formula  space group  system  theory  computed band gap [eV]  measured
Mg4Ru2CuAg  P4/mmm, No. 123  3 + 3 superlattice  HSE06 hybrid DFT  0.00  -
ZrCrV4C2  C2/m, No. 12  2 + 2 superlattice  TM  0.00  -
CuScS2  I-42d, No. 122  -  rSCAN  1.32  CuScS2 (P3m1): band gap 2.05 eV (powder, diffuse reflection spectroscopy)
GeP (germanium phosphide)  -  free-standing 2D crystal, two layers, turned 180°, P over Ge  r2SCAN+D3(BJ)  0.76  -
Sc2InAlN4  Pm, No. 6  -  rev-vdW-DF2  1.83  -
GaInSeS  P3m1, No. 156  -  r2SCAN+D3(BJ)  1.15  -
KNaNb2O6 (KNN)  P4mm, No. 99  1 + 1 superlattice  HSE06 hybrid DFT  2.93  -
MnCu4ZnGa2  P4/mmm, No. 123  -  HISS  0.00  -
In4SeS  R-3m, No. 166  2 + 2 superlattice  HSE06 hybrid DFT  0.00  -
Hf4Co2NiPd  Pmm2, No. 25  1 + 1 superlattice  r2SCAN meta-GGA  0.00  -
FePtMn2Ni4  Amm2  -  PBEsol+DMFT  0.00  -
Ti2TaMoCu2  P21/m, No. 11  2 + 2 superlattice  HSE06 hybrid DFT  0.00  -
Ti2AgAu  Pmm2, No. 25  3 + 3 superlattice  DFT (PBEsol)  0.00  -
TaVNi6  Pmm2  1 + 1 superlattice  LAK  0.00  -
Sc4Au2ZnAl  R-3m  -  DFT-LDA  0.00  -
Lu2TaNbO8  C2, No. 5  1 + 1 superlattice  MGGAC  4.32  -
Zr2Ir3Ni3  Pmmm, No. 47  -  BLYP  0.00  -
BSe (boron monoselenide)  -  free-standing 2D crystal, two layers, turned 180°, Se over a hollow  r2SCAN+D3(BJ)  2.56  -
SrIrRhB2  P2/c  2 + 2 superlattice  OFR2  0.00  -
Cs2Pb2AsP  R3m, No. 160  2 + 2 superlattice  HSE06 hybrid DFT  0.78  -
pyrite palladium diselenide  -  -  N12-SX  0.00  PdSe2 (layered pentagonal, Pbca): band gap 0.5 eV (optical transmission and reflection)
Y2GaSn2  Immm, No. 71  -  HISS  0.00  -
SnZnTeSe  P3m1, No. 156  -  HSE06 hybrid DFT  0.90  -
Mg2PdCu3  R-3m, No. 166  -  HSE06 hybrid DFT  0.00  -
antiperovskite Ti3TlN  -  -  HSE06 hybrid DFT  0.00  -
TiAg  Pmma, No. 51  -  PBEsol+DMFT  0.00  -
InGaSSe2  -  sheet, two layers, turned 180°, Se over In  LAK  0.00  -
Sr4BiSbBr2  P2/m, No. 10  1 + 1 superlattice  HSE06 hybrid DFT  1.38  -
VIrNiSi3  R3m, No. 160  -  HSE06 hybrid DFT  0.55  -
AlGaTe3  Imm2  1 + 1 superlattice  LDA (VWN)  0.87  -
ZnCdSe2  R3m  1 + 1 superlattice  DD-r2SCANH  1.94  ZnCdSe2 (alloy, F-43m): band gap 2.1 eV (experimental value quoted from Adachi's 2009 compilation)
Ag2BiSb  Pma2, No. 28  2 + 2 superlattice  DFT (PBEsol)  0.00  -